First-principles data

1. SrSi (space group Cmcm): r2SCAN meta-GGA V/N 27.7 Å3/atom [experiment: volume = 27.64 Å³/atom (diffraction)]